crystal; space group; case; theory; result; measured
Lu3O4Br; P4/mmm; -; PBE; atomic volume 17 Å³ per atom; -
calcium lanthanum iron oxide Ca2La3Fe3O12; #1; -; r²SCAN; magnetization M 0.0 μ_B/atom; -
SbAsP2; #19; -; r2SCAN+rVV10; "crystal density 4.51 g cm⁻³; E_coh 3.18 eV atom⁻¹; electronic density of states at the Fermi level N(E_F) 0.01 per eV per atom"; -
Ce2UO6; P-3m1; -; r²SCAN; magnetization M 0.2 μ_B/atom; -
manganese boride MnB; #141; -; PBE; "crystal density 6.58 g cm⁻³; energy above the convex hull of competing phases 15 meV per atom; E_coh 5.55 eV atom⁻¹; electronic density of states at the Fermi level N(E_F) 0.68 per eV per atom"; MnB (Pnma): density 6.2 g/cm³ (288 K)
potassium bismuth copper sulfide KBi2CuS4; #36; -; r2SCAN+D3; "crystal density 5.60 g cm⁻³; energy above the convex hull of competing phases 5 meV per atom"; -
ScMnB4; P6/mmm; -; r²SCAN; "largest site-resolved magnetic moment 2.77 Bohr magnetons; saturation magnetisation μ_0M_s 0.56 T; magnitude of the spin polarization at the Fermi level 24 %; ferromagnetic stabilization energy relative to the lowest competing magnetic order 31.6 meV per magnetic atom"; -
intermetallic GdHg2In5; #139; -; r²SCAN; "largest site-resolved magnetic moment 7.21 Bohr magnetons; saturation magnetisation μ_0M_s 0.00 T; magnitude of the spin polarization at the Fermi level 0.0 %; ferromagnetic stabilization energy relative to the lowest competing magnetic order -16 meV per magnetic atom"; -
zirconium tungsten oxide ZrWO5; #63; -; PBE; atomic volume 20 Å³ per atom; -
rubidium lithium chromium fluoride Rb2LiCrF5; #139; -; r2SCAN+U+rVV10; "largest site-resolved magnetic moment 2.96 Bohr magnetons; saturation magnetisation μ_0M_s 0.00 T; ferromagnetic stabilization energy relative to the lowest competing magnetic order -59 meV per magnetic atom"; -
Cs2LiLuF6; Fm-3m; -; HSE06; calculated electronic band gap 9.4 eV; -
Cr2Si4O11; P1; -; r2SCAN+U; "largest site-resolved magnetic moment 2.40 Bohr magnetons; saturation magnetisation μ_0M_s 0.00 T; ferromagnetic stabilization energy relative to the lowest competing magnetic order -121 meV per magnetic atom"; -
thallium hafnium selenide Tl2HfSe3; #11; -; r²SCAN; formation energy per atom -1.0 eV atom⁻¹; -
LiGd2AsO6; #14; -; PBE; formation energy per atom -2.6 eV atom⁻¹; -
barium copper manganese sulfide BaCuMnS3; #63; -; r²SCAN; "crystal density 4.73 g cm⁻³; E_coh 4.26 eV atom⁻¹; electronic density of states at the Fermi level N(E_F) 0.459 per eV per atom"; -
Cu3Hg2S2Cl3; #44; -; HSE06; calculated direct band gap 1.08 eV; -
cesium lithium vanadium oxide Cs2LiVO4; #36; -; r²SCAN; calculated electronic band gap 4.4 eV; band gap 3.7 eV (orthorhombic Cmc21, powder, UV-vis-NIR diffuse reflectance)
TlLuOS; #164; -; HSE06; calculated direct band gap 2.86 eV; -
sodium manganese oxide Na3MnO4; #31; -; r2SCAN+U; "crystal density 2.68 g cm⁻³; energy above the convex hull of competing phases 1 meV per atom"; -
B2O3; #199; -; r²SCAN; "crystal density 1.49 g cm⁻³; E_coh 6.68 eV atom⁻¹"; "B2O3 (amorphous): density 1.844 g/cm³ (298 K, glass, 18-25 C); B2O3 (phase not stated): cohesive energy 6.467 eV per atom (heats of formation)"
intermetallic Eu2NiRh; #38; -; r²SCAN; "crystal density 8.21 g cm⁻³; energy above the convex hull of competing phases 64 meV per atom; E_coh 3.89 eV atom⁻¹; electronic density of states at the Fermi level N(E_F) 1.74 per eV per atom"; -
lithium calcium magnesium fluoride Li2CaMgF6; #148; -; r²SCAN; calculated electronic band gap 8.2 eV; -
intermetallic LiLaSn2; #63; NSP calculation; r²SCAN; atomic volume 25 Å³ per atom; -
barium magnesium oxide BaMgO2; #152; -; HSE06; "calculated direct band gap 4.87 eV; crystal density 4.76 g cm⁻³; energy above the convex hull of competing phases 43 meV per atom"; -